PBEsol run on MnFeB2 (#26) finished: net moment = 0.77 μB/atom; vs experiment: MnFeB2 (alloy, Pnma): saturation moment per atom = 0.6816 μB (magnetometry)
r2SCAN run on TiCo3Al2 (P4/mmm) finished: net moment = 0.22 μB/atom
HSEsol run on η-Mn3N2 (#139), (110)-oriented surface, 7.9 Å thick film (remark: not the ground state) finished: net moment = 2.45 μB/atom
r2SCAN+rVV10 run on MnFe4Ni5 (#83) finished: net moment = 1.87 μB/atom
r2SCAN run on Ba3Zn2NiO6 (#5) finished: net moment = 0.17 μB/atom
PBEsol run on PuIn (#123) finished: net moment = 2.83 μB/atom
HSE06 run on U3PdPt2In3 (#174) finished: net moment = 0.80 μB/atom
HISS run on Co3PdNi6 (#11), (010)-oriented surface, 3.5 Å thick film finished: net moment = 1.18 μB/atom
SCAN+rVV10 run on NbCo5 (#65), (100)-oriented surface, 7.1 Å thick film finished: net moment = 1.17 μB/atom
HSE06 run on Fe2ZnAl (#123) finished: net moment = 1.40 μB/atom
PBEsol run on La2CoNiO6 (#148), (11-20)-oriented surface, 10.9 Å thick film finished: net moment = 0.24 μB/atom
r2SCAN run on Mn2Fe4CoNi2Pd3 (#25) (remark: doubtful: it relaxed to a cell whose proportions differ from the given one's by over 8%) finished: net moment = 2.06 μB/atom
r2SCAN run on WMoVSe6 (#8), atomically thin sheet, 2 ML finished: net moment = 0.11 μB/atom
HSE06 run on BaSrTiRuO6 (#216) finished: net moment = 0.20 μB/atom
PBEsol run on Mn3Zn2Ga2 (C2/m), (100) surface, 4.5 Å film finished: net moment = 1.14 μB/atom
HSE06 run on Ba2PoMnO6 (Fm-3m), (110) surface, 5.8 Å film (remark: not the ground state) finished: net moment = 0.30 μB/atom